First-principles data

Within DFT-PBE, a (110)-oriented surface of B2 TiZn [Pm-3m, cubic] (11.0 Å film) is found to have an electron work function of 3.67 eV. A two-dimensional structure of Hg₃AsSe₃SI [P6₃mc, hexagonal] (1 layer) was studied in r2SCAN+D3(BJ), where its average nearest-neighbor distance equals 2.505 Å, its vertical height h between the lowest and highest atoms equals 3.563 Å and its a-axis lattice constant equals 7.593 Å. Within DFT-PBEsol, a (001) film of CoP (about 11 Å thick, with B for the outermost P) is found to have an average nearest-neighbor distance of 2.123 Å and a shortest interatomic distance between a substituted site and the remainder of the film of 1.993 Å. Within DFT-PBEsol, a (110)-oriented surface of L10 NiFe [P4/mmm, tetragonal] (5.2 Å film) is found to have an average nearest-neighbor distance of 2.444 Å, a slab thickness between the outermost nuclei of 3.469 Å and a shortest nearest-neighbor distance of 2.431 Å. A two-dimensional structure of 2H-gallium(II) sulfide (3 layers) was studied in PBE0@PBE, where its calculated E_gap equals 3.25 eV. Experiment gives GaS (beta-GaS, hexagonal layered, P63/mmc) a band gap of 2.44 eV (few layers, 10.3 nm, spectroscopic imaging ellipsometry). Within DFT (r2SCAN), a (10-11)-oriented surface of PtCu [R-3m, rhombohedral] (4.6 Å film) is found to have an electron work function of 5.46 eV. Within DFT-PBE, P substituting for Se in a sheet of MoSe2 (7.14% P) is found to have a VBM depth below vacuum of 5.22 eV. Within DFT-PBE, a (11-20)-oriented surface of AgSbSeTe [P3m1, trigonal] (8.5 Å film) is found to have a surface energy σ of 0.20 J m⁻². Within MACE-MPA-0 (machine-learned potential), HfSnSi₂O₈ [I-4, tetragonal] is found to have a mean atomic volume of 10.0 Å^3/atom. P at the Se position (P_{Se}) (next to 2 Re and 1 W) in W₃ReS₆Se₂ [Cm, monoclinic] (25% P) was studied in DFT (LDA) (remark: doubtful), where its near-Fermi-level density of states (DOS, window half-width ≈ 0.4 eV) equals 0.157 states/eV per atom. Within DFT-PBEsol, neutral antisite Cs on the Rb sublattice (Cs_{Rb}) in Cs₂RbAgF₆ [Fm-3m, cubic] (40-atom cell) is found to have a mean radial displacement of the defect's first coordination shell (positive outward) of 0.059 Å and a largest host-atom relaxation distance of 0.088 Å. A slab model of the (100) surface of zinc oxide (about 11 Å thick, with Cd for the outermost Zn) was studied in rev-vdW-DF2, where its electron affinity (EA) equals 5.12 eV. Within EAM (force field), FeW3 [Fm-3m] is found to have a bulk elastic modulus of 253 GPa. The (11-20) surface of TaNbC2 [P-6m2] (9.2 Å film) was studied in MACE-MPA-0 (machine-learned potential), where its surface energy σ equals 2.21 J m⁻². The (10-10) surface of delafossite CuInO2 [R-3m] (6.8 Å film) was studied in DFT-PBE, where its surface energy σ equals 1.20 J m⁻². Vanadium at the Ti position (site 2 of 2) in HfZrTi₂O₈ [Imm2, orthorhombic] (1 in 6) was studied in DFT-PBEsol (remark: doubtful), where its net spin magnetization integrated over the cell equals 0.998 μ_B. Within DFT-PBEsol, TaNb3 [Fm-3m] is found to have an a-axis lattice constant of 6.547 Å, a calculated density of 10.88 g cm⁻³, an average nearest-neighbor distance of 2.835 Å and a shortest nearest-neighbor distance of 2.835 Å. Within PET-OMAD-S (machine-learned potential), W₂Mo₅ [C2/m, monoclinic] (remark: without LO-TO splitting) is found to have a highest phonon wavenumber at q = 0 (without LO–TO splitting) of 243 cm⁻¹. A (010)-oriented surface of ordered In₀.₂₅Al₀.₇₅As [Cm, monoclinic] (4.1 Å film) was studied in DFT-PBEsol, where its electron affinity (EA) equals 3.72 eV. Neutral antisite Te on the Se sublattice (Te_{Se}) in a sheet of ordered AlTe₀.₅Se₀.₅ (36-atom cell) was studied in HSE06@PBE, where its calculated largest spacing between adjacent energy levels near the Fermi level equals 2.248 eV and its calculated occupied-unoccupied gap equals 2.248 eV. Within DFT (LDA), a neutral Zr-site vacancy (V_{Zr}) in zirconia [P4₂/nmc, tetragonal] (24-atom cell) is found to have a maximum atom-resolved spin moment of 0.550 μ_B. A neutral W-site vacancy (V_{W}) (next to 3 S and 3 Se) in ordered WS₀.₅Se₁.₅ [P3m1, trigonal] (24-atom cell, from the pure elements) was studied in MACE-MPA-0+D3(BJ) (machine-learned potential), where its E_form equals 3.60 eV. A two-dimensional structure of BiSb₃TeSe₅ was studied in HSE06@PBE, where its electron affinity (EA) equals 4.62 eV. Within DFT (LDA), hexagonal close-packed yttrium is found to have a near-Fermi-level density of states (DOS, window half-width ≈ 0.2 eV) of 1.955 states/eV per atom.